Calculated properties

1. Y4PdCu2Zn (space group R-3m): HSE06 heat of formation -0.5 eV atom⁻¹
2. Ta6CrMo5 (space group Immm), +1.5% equibiaxial strain in (010): CHGNet 0.3.0 (machine-learned potential) mean atomic volume 17 Å³/atom
3. MgCdHg2Se4 (space group R3m), R3m ordering, 30% unlike pairs: N12 (remark: doubtful: it includes the strain energy of another functional's geometry) heat of formation -0.5 eV atom⁻¹
4. K2ZrTiO6 (space group Cm), +1.6% [100] uniaxial strain, lateral dimensions fixed: HSE06 calculated electronic band gap 3.8 eV
5. CuAlSTe (space group I212121): PET-OMat-S (machine-learned potential) mean atomic volume 23 Å³/atom
6. Ni3S (space group C2/m), under +5.4% shear between [010] and [100]: r2SCAN density of electronic states g(E) within roughly 0.2 eV on either side of the Fermi level 0.920 states/eV per atom, strain energy per atom 5.871 meV/atom, shearing stress 2.973 GPa
7. ScIn2B2N5 (space group R3m): r2SCAN mean atomic volume 11 Å³/atom
8. UPtGa (space group P-62m): LDA (remark: doubtful: it includes the strain energy of another functional's geometry) heat of formation -0.5 eV atom⁻¹
9. GaBiO (space group R-3m): HSE06 calculated electronic band gap 0.0 eV
10. Hf3TiPt6 (space group Amm2), -0.5% biaxial strain in the (001) plane: r2SCAN mean atomic volume 17 Å³/atom
11. C14 TaCo2: PBEsol density of electronic states g(E) within roughly 0.4 eV on either side of the Fermi level 1.419 states/eV per atom
12. HfNiGe (space group P-62m): PET-OMat-S (machine-learned potential) heat of formation -0.7 eV atom⁻¹
13. GaIn4AsSb4 (space group R3m), +1.5% [0001] uniaxial strain, lateral dimensions fixed: r2SCAN calculated electronic band gap 0.0 eV
14. Ag4Cd2SnGeS8 (space group Pm), under 3 GPa pressure: r2SCAN conduction-band effective mass 0.16 m_0
15. Mn3FeZn2Al2 (space group Fmmm): PBEsol+SOC calculated electronic band gap 0.0 eV
16. Hf2PtSe6 (space group R-3): r2SCAN+D3(BJ) conduction-band effective mass 0.65 m_0
17. A15 V3Pt: SCAN calculated electronic band gap 0.0 eV [experiment: band gap = 0 eV (a metal, no gap)]
18. Hf6ZrTiN2 (space group P4/mmm): SevenNet-l3i5 (machine-learned potential) mean atomic volume 18 Å³/atom
19. Ba2La2O5 (space group P21/c), +1.5% biaxial (001) strain at constant perpendicular cell length: HSE06 calculated minimum vertical band gap 5.247 eV
20. SrZnSi (space group P-6m2), lattice parameters set to LaZnSi values: HSE06 density of electronic states g(E) within roughly 0.2 eV on either side of the Fermi level 0.217 states/eV per atom, mean Fermi speed 4.085 10⁵ m/s
21. Tl2NbO3F (space group I4mm), -1.5% [100] uniaxial strain, lateral dimensions fixed: HSE06 calculated minimum vertical band gap 3.624 eV
22. KNa2YCl6 (space group R3), +3% biaxial (0001) strain at constant perpendicular cell length: mBJ calculated electronic band gap 6.5 eV
23. alpha-CO (space group P213): rev-vdW-DF2 mean atomic volume 21 Å³/atom
24. TaV5 (space group P-3m1): r2SCAN mean atomic volume 14 Å³/atom